First-principles data

[BLYP] CuSCN [Pbca]: computed band gap = 2.17 eV; vs observed: CuSCN (phase not stated): band gap 3.5 eV
[LC-ωPBE] alpha-SrAl2O4, using the r²SCAN-relaxed structure: computed band gap = 11.44 eV; vs observed: optical gap 6.5 eV (onset of fundamental absorption in VUV spectra)
[PBEsol with Hubbard-I f levels] rock-salt EuO, using the r²SCAN-relaxed structure: computed band gap = 0.90 eV; vs observed: band gap 1.1 eV (rocksalt)
[HSE06] Cs2ZnGe3S8 [P21/c], using the r2SCAN-rVV10 relaxed structure (remark: it relaxed far from the starting structure): computed band gap = 3.20 eV; vs observed: Cs2ZnGe3S8 (phase not stated): band gap 3.32 eV
[HSE06] Li2In2SiS6 [Cc], on the r2SCAN structure: computed band gap = 3.26 eV; vs observed: band gap 3.61 eV (powder)
[HISS] BaLa2In2Se7 [Pbam], on the r2SCAN+rVV10 structure: computed band gap = 1.86 eV
[r2SCAN with spin-orbit coupling] NaInTe2 [I4/mcm], using the r2SCAN-rVV10 relaxed structure: computed band gap = 0.90 eV
[PBEsol with ACBN0's U's] LBO (LiB3O5) [Pna21], on the r2SCAN structure: computed band gap = 9.01 eV; vs observed: band gap 7.78 eV (298 K, direct)
[HSE06] Na2Te [Fm-3m], using the r2SCAN-rVV10 relaxed structure: computed band gap = 2.93 eV
[r2SCAN with spin-orbit coupling] orthorhombic ZnGeN2 [Pna21], using the r²SCAN-relaxed structure: computed band gap = 2.30 eV; vs observed: band gap 3.2 eV (powder, diffuse reflectance at room temperature)
[PBE0] rock-salt ZrC [Fm-3m]: computed band gap = 0.00 eV
[PBE0] beta-Ga2Se3 [Cc]: computed band gap = 2.75 eV; vs observed: band gap 2.04 eV (β, 77 K, indirect, electroabsorption)